{"formula": "ordered Cd0.25Mg0.75S0.5Te0.5", "sg": "Pm", "xc": "r2SCAN", "calculated band gap [eV]": 1.48}
{"formula": "Cu1 Se2 Y1", "sg": "C2/m", "case": "on the lattice of ScCuSe2", "xc": "HSE06", "calculated band gap [eV]": 1.49}
{"formula": "Ti2PtAl3", "sg": "R-3m", "xc": "HISS", "calculated band gap [eV]": 0.00}
{"formula": "Cu1 Se3 Sr1 Y1", "sg": "P2_1/m", "xc": "HSE06", "calculated band gap [eV]": 1.55}
{"formula": "As1 B1 Nb2", "sg": "P6_3/mmc", "xc": "HSE06", "calculated band gap [eV]": 0.00}
{"formula": "Mo1 O6 Rb1 Se1", "sg": "P312", "case": "+1% uniaxial strain along [11-20]", "xc": "HSE06", "calculated band gap [eV]": 0.00}
{"formula": "Al2 Hf1 Ru1", "sg": "F-43m", "xc": "r2SCAN", "calculated band gap [eV]": 0.26}
{"formula": "ordered SrZr0.5Ti0.5O3", "sg": "Pm", "xc": "PBE0", "calculated band gap [eV]": 6.11}
{"formula": "C1 N3 Zr4", "sg": "I4/mmm", "xc": "OFR2", "calculated band gap [eV]": 0.00}
{"formula": "Sr2ZnS2F2", "sg": "P-4m2", "xc": "evGW@r2SCAN", "calculated band gap [eV]": 5.00}
{"formula": "CdHgZn2Te4", "sg": "R3m", "xc": "LDA", "calculated band gap [eV]": 0.22}
{"formula": "ordered In0.25Ga0.25Al0.5P0.5Sb0.5", "sg": "P2", "xc": "MS2", "calculated band gap [eV]": 0.63}
{"formula": "Al1 Au1 Nb1", "sg": "P-6m2", "case": "on the lattice of HfAuAl", "xc": "HSE06", "calculated band gap [eV]": 0.00}
{"formula": "rhodium diarsenide (RhAs2)", "sg": "P2_1/c", "xc": "HSE06", "calculated band gap [eV]": 0.75, "experiment": "optical gap = 1.15 eV (300 K, direct)"}
{"formula": "Ga4PAs3", "sg": "Amm2", "xc": "HSEsol", "calculated band gap [eV]": 1.57, "experiment": "Ga4PAs3 (alloy, F-43m): band gap = 1.72 eV (film, photoluminescence)"}
{"formula": "Al3 Sn1 Ta2", "sg": "Fmmm", "xc": "vdW-DF-cx", "calculated band gap [eV]": 0.00}